DFT results

At the DFT (LDA) level, Cr$_{2}$O (Pbcn) shows a density of states within about 0.4 eV of the Fermi level of 1.067 states/eV per atom. According to DFT (LDA), Mn$_{2}$PtPdNi$_{4}$ (Pmm2) has a net magnetic moment of 1.17 μB/atom. When unstrained K2TeBr6 (P21/c) is measured, the optical gap is 2.17 eV (optical). According to DFT-HSE06, cubic K2TeBr6 (Fm-3m) (-3% uniaxial strain along [001], other dimensions held) has a calculated band gap of 2.46 eV. According to PET-OMat-S (machine-learned potential), HfNb$_{3}$Pt$_{4}$Si$_{4}$ (Pm) has a volume of 15.6 Å³/atom. At the HSE06+BSE level, YScCu2O4 (P-3m1) (-3.6% biaxial strain in the (0001) plane) shows a refractive index at 589 nm with excitons of 2.403. At the DFT (LDA) level, BaPdGa6 (P4/mmm) (+2% biaxial strain in the (001) plane, other dimensions held) (remark: doubtful) shows a density of states within about 0.2 eV of the Fermi level of 0.375 states/eV per atom. At the DFT-PBEsol level, Cd$_{3}$GeTe$_{4}$ (Pm$\bar{3}$m) shows a Poisson's ratio (Hill average) of 0.302, a longitudinal speed of sound in a polycrystal of 3.571 km/s, a transverse speed of sound in a polycrystal of 1.901 km/s and an elastic Debye temperature of 211.8 K. According to HSE12, Hf$_{5}$C$_{4}$O (R$\bar{3}$m) (ε_[11$\bar{2}$0] = -1%, uniaxial) has a density of states within about 0.2 eV of the Fermi level of 0.223 states/eV per atom. According to DFT (LDA), Ba$_{2}$SbSiAs (P2$_{1}$/m) (remark: doubtful: it includes the strain energy of another functional's geometry) has a formation energy of -0.84 eV/atom. According to DFT (LDA), CaAgTeBr (R$\bar{3}$m) has a hole mass (harmonic mean over directions) of 0.486 m_e. At the DFT-r2SCAN level, V$_{2}$NiRh (Cmcm) (ε_[100] = +2%, uniaxial) shows a longest distance from V to its first shell of neighbours of 2.662 Å and a mean transverse strain of -0.831 %. At the rev-vdW-DF2 level, cyclohexasulfur (elemental sulfur) (P = 0.5 GPa) shows a mean electron effective mass of 0.73 m_e. According to EV93, TlAlW$_{2}$O$_{8}$ (P$\bar{3}$m1) has a median energy of the optical transitions of 7.985 eV. At the rSCAN level, Zr$_{9}$Pd$_{11}$ (I4/m) shows a density of states within about 0.4 eV of the Fermi level of 0.795 states/eV per atom. According to DFT-PBEsol, Al$_{4}$Zr$_{2}$C$_{5}$ (R$\bar{3}$m) (ε_[1$\bar{1}$00] = +1%, uniaxial) has a density of states within about 0.4 eV of the Fermi level of 0.175 states/eV per atom, an energy relative to the unstrained cell of 1.187 meV/atom and a uniaxial stress, positive in tension of 3.258 GPa. According to DFT-PBEsol, MnRhNiZn (Pmmm) has a shear modulus (Hill average) of 72.25 GPa, a Young's modulus (Hill average) of 192.2 GPa, a Poisson's ratio (Hill average) of 0.330, a longitudinal speed of sound in a polycrystal of 5.508 km/s, a transverse speed of sound in a polycrystal of 2.774 km/s and an elastic Debye temperature of 399.4 K.